Computed values

Compound	Symmetry	Case	Functional	Remark	Result	experimental value
RbK2H3	Immm, orthorhombic	-	r2SCAN	-	hole eff. mass (directional harmonic avg.) 2.040 m_0	-
Sr3Bi2Se4Te2	R-3m, rhombohedral	on the lattice of Sr3Bi2S4Te2	r²SCAN+D4	-	computed VBM–CBM gap 1.0 eV	-
Ti4N3	Cmmm, orthorhombic	-	MS-PBEl	doubtful: it includes the strain energy of another functional's geometry	heat of formation -1.5 eV atom⁻¹	-
BaS3	Aea2, orthorhombic	-	PBEsol+D3(BJ)	-	atomic volume 26 Å3/atom	BaS3 (P21212): volume = 24.16 Å³/atom (diffraction)
Al4Se3S2	C2/m, monoclinic	-	PET-MAD-S 1.6 (machine-learned potential)	-	min. optical phonon freq. at Γ (imag. as negative) 105.1 cm-1	-
WRh	P4/mmm, tetragonal	-	PBEsol	-	incompressibility 322 GPa	-
Cd4Zn2Se2Te3S	P1, triclinic	+1% biaxial strain in the (100) plane	HSE06	-	computed VBM–CBM gap 1.6 eV	-
NbZr3	Pmm2, orthorhombic	-	r2SCAN	-	atomic volume 22 Å3/atom	-
Sr2HgMoO6	I4/m	-	r²SCAN+D3(BJ)	-	min. optical phonon freq. at Γ (imag. as negative) -99.95 cm-1; ⟨ε_∞⟩ 5.506; polarization-averaged long-wavelength refractive index 2.347	-
Pb2GeSSe2	Imm2, orthorhombic	-	r2SCAN	-	CBM effective mass 0.16 m_0	-
SnGe3RuP4	P1, triclinic	-	r2SCAN	-	heat of formation -0.2 eV atom⁻¹	-
MgScZnPt	P4mm	-	PET-MAD-S 1.6 (machine-learned potential)	without LO-TO splitting	highest optical phonon frequency at Γ 291 cm-1	-